Simulation summary

Formula  Symmetry  System  Theory  Remark  Result  experiment
N2 Si1 Zn1  R3m, no. 160  -  PET-OMat-S (machine-learned potential)  -  lowest zone-center optical phonon frequency (negative if imaginary) 175.5 1/cm; Tr(κ<sub>L</sub>)/3 at 300 K 40.48 W/m-K; 300 K lattice thermal conductivity (LTC) transverse to the c axis 44.44 W/m-K; c-axis lattice thermal conductivity at 300 K 32.54 W/m-K; mean κ<sub>lat</sub> of the monoisotopic crystal at T = 300 K 45.19 W/m-K  -
Ag1 O4 S1  P-1, no. 2  -  PET-OMAD-S (machine-learned potential)  without LO-TO splitting  highest optical phonon frequency at Γ 1071 1/cm  Ag1 O4 S1 (beta, monoclinic CuSO4-related, P21/c): highest zone-centre phonon 1184 cm⁻¹ (powder, Raman spectroscopy)
Mo4 Ta1 Zr1  F-43m, no. 216  -  MS2  -  formation energy per atom -0.01 eV per atom  -
Ti2Cr  Cmcm  at 8 GPa  PET-OMAD-S (machine-learned potential)  without LO-TO splitting  highest optical phonon frequency at Γ 279 1/cm  -
Ge1 Te8 V4  F-43m, no. 216  -  PBEsol+DMFT  -  largest lasting magnetic moment of any d shell in the paramagnetic regime 1.223 μB; max. d-shell μ<sub>inst</sub> 2.227 μB; mass enhancement m*/m 2.667  -
Nb2 Ru1 Ta1  F-43m, no. 216  in the TaV<sub>2</sub>Ru lattice  LDA  -  DOS within ~0.2 eV of E<sub>F</sub> 0.477 states/eV per atom; Fermi-surface average of v<sub>F</sub> 5.994 10⁵ m/s  -
Al4NP2As  P-4m2  -  PBEsol  -  second-order elastic constant C<sub>33</sub> 117.7 GPa; second-order elastic constant C<sub>44</sub> 58.96 GPa; ν<sub>H</sub> 0.286; Vickers hardness predicted by an empirical model 7.372 GPa; speed of sound (longitudinal, polycrystalline) 7.342 km s⁻¹; polycrystalline transverse sound velocity 4.022 km s⁻¹  -
ordered LiMg<sub>0.5</sub>Zn<sub>0.5</sub>  Fm-3m, no. 225  -  HSE12s  without LO-TO splitting  highest optical phonon frequency at Γ 342 1/cm  -
Mo2 Ta3 W1  P4/mmm, no. 123  -  HSE06  -  DOS within ~0.2 eV of E<sub>F</sub> 0.607 states/eV per atom  -
Ge1 Li2 Se3  Imm2, no. 44  -  r²SCAN  -  V/N 23.6 Å³/atom  -
BaAuInGe2  I-4m2  -  SCAN+rVV10  -  DOS within ~0.2 eV of E<sub>F</sub> 0.228 states/eV per atom  -
KMg4Sb3  R-3m  +2% biaxial strain in the (0001) plane  PBEsol  -  V/N 30.7 Å³/atom  -
Zn4SSe2Te  Pmm2  -  HISS  -  V/N 23.2 Å³/atom  -
In3AsS3  Cm  +4.5% uniaxial strain along [001], other dimensions held  PBEsol  -  lowest zone-center optical phonon frequency (negative if imaginary) 31.63 1/cm  -
Ni1 Rh5  P4/mmm, no. 123  -  vdW-DF2  -  V/N 14.8 Å³/atom  -
Cs1 I3 Pb1  Cmcm, no. 63  -  HSE06  -  V/N 47.7 Å³/atom  Cs1 I3 Pb1 (Pnma): volume 44.39 Å³/atom (293 K, diffraction)
Be1 Mg1 Te4 Zn2  R3m, no. 160  biaxial ε<sub>∥</sub> = -0.8%, (10-10) plane  HSE06  -  cell parameter along the c axis 42.28 Å; calculated density 4.972 g/cc; mean nearest-neighbour (NN) spacing 2.584 Å; minimum distance from Te to its nearest neighbors 2.420 Å; d<sub>max</sub> from Te to its first coordination shell 2.787 Å; ε<sub>⊥</sub> (normal to the (10-10) plane) 0.623 %  -
Al6 As2 P3 Sb1  Pmm2, no. 25  -  PBEsol  -  V/N 22.5 Å³/atom  -
LiYPtPb  F-43m  on the lattice of LiYPtSn  LDA  -  calculated direct gap E<sub>g</sub>,dir 1.003 eV  -
In1 La2 Sn1  P4/mmm, no. 123  in the La<sub>2</sub>InGa lattice  SCAN  -  calculated energy gap 0.00 eV  -
Ge1 Ti2  I4/mmm, no. 139  -  r²SCAN  -  ρ<sub>ph</sub>(300 K) in the ab plane 44.95 micro-ohm cm; e-ph resistivity at 300 K (I ∥ c) 55.85 micro-ohm cm; λ 0.829; electron MFP at 300 K 2.664 nm  -
Hg4MgSe4Te  Imm2  -  HSE06  -  V/N 30.1 Å³/atom  -
scheelite-type LuVO<sub>4</sub>  I4<sub>1</sub>/a, no. 88  -  r²SCAN  -  second-order elastic constant C<sub>33</sub> 243.5 GPa; second-order elastic constant C<sub>44</sub> 61.28 GPa; ν<sub>H</sub> 0.322; speed of sound (longitudinal, polycrystalline) 6.005 km s⁻¹; polycrystalline transverse sound velocity 3.077 km s⁻¹; Debye temperature (elastic) 456.2 K  -
Sr3Ga3Ge2SbO14  P321  -  HSE06  -  length of lattice vector a 8.399 Å; cell parameter along the c axis 5.128 Å; calculated density 5.104 g/cc; mean nearest-neighbour (NN) spacing 1.892 Å  -